triclinic GaAl(H<sub>2</sub>S)BrCl<sub>5</sub>·H<sub>2</sub>O (#2) was studied in r²SCAN+rVV10, where its volume equals 21 Å³ per atom.
hexagonal Ti<sub>3</sub>Ru<sub>3</sub>As<sub>2</sub>P (#174) was studied in r²SCAN+rVV10, where its energy of formation equals -0.9 eV per atom.
Within r²SCAN, n = 2 Ruddlesden–Popper Sr<sub>3</sub>Ti<sub>2</sub>O<sub>7</sub> is found to have an electronic permittivity by r2SCAN of 4.90. In experiments on it, the electronic permittivity is 4.7 (powder, infrared reflectivity fit).
Within r²SCAN+rVV10, tetragonal Lu<sub>3</sub>Se<sub>4</sub> (#139) is found to have an energy of formation of -2.0 eV per atom.